Computed values

## hexagonal WS2 (#194), +3.6% (0001) biaxial strain, out-of-plane dimension fixed
optB88-vdW results
remark: without LO-TO splitting
highest-frequency Γ mode without LO–TO splitting: 405 cm⁻¹
experiment: WS2 (P63/mmc): highest zone-centre phonon 438 cm⁻¹ (at 300 K, by infrared reflectance, on a pressed pellet)

## rhombohedral InScGa6N8 (#166)
SevenNet-0+D3(BJ) (machine-learned potential) results
remark: without LO-TO splitting
highest-frequency Γ mode without LO–TO splitting: 656 cm⁻¹

## tetragonal TaSbSe5 (#107)
DFT-PBE results
heat of formation: 0.0 eV/atom

## monoclinic GaInSSe (#6)
SevenNet-l3i5+D3(BJ) (machine-learned potential) results
bulk modulus B0: 33 GPa